Computed values

According to BLYP+D3, Na2MgZnSbAs (Pmm2) has a mean atomic volume of 24 Å³ per atom. According to LDA, BaMg5P4 (P-3m1) has a mean atomic volume of 21 Å³ per atom. According to HSEsol, BaMgIn3 (I4mm) has a mean atomic volume of 29 Å³ per atom. At the r2SCAN level, hcp hafnium metal (P63/mmc) (-0.5% equibiaxial strain in (10-10)) shows a mean atomic volume of 22 Å³ per atom. Measurements on unstrained Hf (P63/mmc) find a volume of 22.35 Å³/atom (diffraction).